[Stillinger-Weber (force field)] HgS (No. 186), +1% uniaxial strain parallel to [11-20]: volume = 25.2 Å³ per atom [measured: unstrained HgS (F-43m): volume = 25.05 Å³/atom (diffraction)]
[PBE] Li3Ag (No. 225): volume = 16.8 Å³ per atom
[PBEsol] AlInGa2Zn2O8 (No. 6): volume = 11.0 Å³ per atom
[LDA] InGa3Se4 (No. 156): volume = 24.6 Å³ per atom
[r²SCAN+rVV10] Nb4CrCN4 (No. 160): volume = 10.5 Å³ per atom
[MACE-MPA-0 (machine-learned potential)] BaCuSF (P4/nmm): volume = 19.8 Å³ per atom
[PBE] Ni3S2 (R32), +2.4% biaxial strain in the (11-20) plane: volume = 13.9 Å³ per atom [measured: unstrained Ni3S2 (R32): volume = 13.50 Å³/atom (diffraction)]
[PBE+D4] CdI2-type MgCl2: volume = 22.3 Å³ per atom [measured: volume = 22.68 Å³/atom (diffraction)]
[rigid-ion Morse (force field)] GeSiO4 (No. 65), (001) biaxial strain, ε = +1%: volume = 9.0 Å³ per atom
[PBE+D3(BJ)] Sn2S3Se (No. 6): volume = 23.2 Å³ per atom
[PBE+U] Na5Mn6O12 (No. 1): volume = 11.6 Å³ per atom
[PET-OMat-S (machine-learned potential)] Cu6S2HCl (No. 5): volume = 14.4 Å³ per atom